Computed values

crystal & symmetry & system & functional & remark & result & experimental value \\
\hline
tetragonal Bi1 La1 Y1(100) surface & #129 & 9.2 Å film & hybrid DFT (HSE06) & - & density of states within about 0.2 eV of the Fermi level 0.898 states/eV per atom & - \\
orthorhombic Mn1 Re1 Ta2 & #51 & - & TPSS & - & density of states within about 0.4 eV of the Fermi level 0.340 states/eV per atom & - \\
monoclinic Cd3 Cu2 Ga2 Hg1 Se8 & #5 & - & DFT (PBEsol) & - & volume 24.8 Å³ per atom & - \\
cubic Au1 Ca1 La1 Pd1(110) surface & #216 & 7.6 Å film & hybrid DFT (HSE06) & - & calculated band gap 0.00 eV & - \\
monoclinic Pt3 S1 Se4 Te1 & #8 & - & rev-vdW-DF2 & - & volume 21.3 Å³ per atom & - \\
hexagonal Ge2 Pd6 S1(10$\bar{1}$0) surface & #189 & 12.0 Å film & DFT (r2SCAN) & - & density of states within about 0.2 eV of the Fermi level 0.414 states/eV per atom & - \\
cubic Mo7 Ni1 & #229 & neutral nickel vacancy, 32-atom cell, Mo-rich & r2SCAN+SOC & - & defect formation energy 3.14 eV & - \\
rhombohedral Ag6 Pt7(10$\bar{1}$1) surface & #166 & 4.5 Å film & r2SCAN+SOC & doubtful: it includes the strain energy of another functional's geometry & surface energy 1.50 J/m² & - \\
rhombohedral Mn1 O6 Pb1 Zn2 & #146 & - & DFT (PBEsol) & - & mean electron mass 0.90 electron masses & - \\
trigonal Fr2 I6 Th1(10$\bar{1}$0) surface & #164 & 21.8 Å film & HISS & - & electron affinity 2.13 eV & - \\
BaSrMgPd & R3m & (11-20) surface, 6.9 Å film & AM05 & - & surface energy 0.64 J/m² & - \\
In2Ga6P7As & Cm & neutral P-on-Ga antisite (site 4 of 4), 32-atom cell & hybrid DFT (HSE06) & - & net spin moment of the cell 0.000 μB; largest spin moment on one atom 0.000 μB & - \\
Mo3Cr & P4/mmm & - & PET-OMat-S (machine-learned potential) & - & volume 14.8 Å³ per atom & - \\
Sc4TiIn5 & P4/mmm & - & DFT (PBEsol) & - & spin polarisation near the Fermi level 29.93 %; shear modulus (Hill average) 46.85 GPa; Young's modulus (Hill average) 117.7 GPa; elastic constant C11 122.9 GPa; elastic constant C12 52.21 GPa; elastic constant C13 62.02 GPa & - \\
zircon-type YCrO$_4$ & - & - & DFT (PBEsol) & - & volume 13.0 Å³ per atom & volume = 13.17 Å³/atom (diffraction) \\
Hf2NiGeSi & - & (010) film, about 8 Å thick (on the ordered crystal's own axes) & hybrid DFT (HSE06) & doubtful: this k-mesh is coarse for a metal & work function 4.41 eV & - \\
PtCoO$_2$ delafossite & - & - & DFT-LDA & - & density of states within about 0.4 eV of the Fermi level 0.264 states/eV per atom & - \\
HfPt2Au & P4/mmm & (110) surface, 12.2 Å film & hybrid DFT (HSE06) & - & calculated band gap 0.00 eV & - \\
monoclinic Al1 Ge1 Sc1(100) surface & #12 & 12.3 Å film & hybrid DFT (HSE06) & - & work function 3.50 eV & - \\
monoclinic S2 Sc5(100) surface & #15 & 14.5 Å film & HISS & - & calculated band gap 0.00 eV & - \\
hexagonal Fe2 Lu1 & #194 & neutral hydrogen in an interstitial position, 36-atom cell, Fe-rich & DFT (PBEsol) & - & defect formation energy -0.30 eV & - \\
monoclinic Cd1 Pb5 S6 & #12 & - & hybrid DFT (HSE06) & - & calculated smallest direct gap 1.416 eV & - \\
tetragonal Cu1 Ta1 Ti1(100) surface & #129 & 8.0 Å film & optB88-vdW & doubtful: it includes the strain energy of another functional's geometry & surface energy 2.31 J/m² & - \\
full-Heusler TiPd$_2$Sn(110) surface & - & 4.5 Å film & DFT (PBEsol) & - & calculated band gap 0.00 eV & - \\